Computed values

Cu2Al3 [I4/mmm]
functional: GGA-PBEsol
cell length a: 2.756 Å
lattice parameter c: 18.17 Å
crystal density: 5.008 g/cm^3
mean NN distance: 2.603 Å
smallest interatomic separation: 2.600 Å

TaNbC2 (tantalum niobium carbide) [#166]
functional: r²SCAN
cell length a: 3.164 Å
lattice parameter c: 31.00 Å
crystal density: 11.04 g/cm^3
mean NN distance: 2.230 Å
smallest interatomic separation: 2.221 Å

PdTe2 [P-3m1], (10-10) surface, 7.1 Å film
functional: GGA-PBE
mean NN distance: 2.666 Å
slab thickness between the outermost nuclei: 5.522 Å
smallest interatomic separation: 2.662 Å

HfTi2N3 [P-3m1]
functional: SCAN
density of electronic states g(E) within roughly 0.2 eV on either side of the Fermi level: 0.338 states/eV per atom

In2TeSe [#160], ultrathin sheet, layer count 2
functional: HSE06@PBE
calculated bandgap: 1.36 eV

Al2InGaSe4 (aluminum indium gallium selenide), ultrathin sheet
functional: GGA-PBE
remark: doubtful
valence band maximum below the vacuum level: 5.91 eV

Cu2InGaTe4 (copper indium gallium telluride) [#82]
functional: r²SCAN+rVV10
calculated maximum gap around the Fermi energy: 0.647 eV
calculated E_gap (HOMO-LUMO): 0.647 eV
experiment: Cu2InGaTe4 (alloy, I-42d): band gap = 1.27 eV (film, optical absorption)

NaSb (sodium antimonide) [#14], (001)-oriented surface, 11.0 Å thick film
functional: HSE06@PBE
electron affinity: 2.46 eV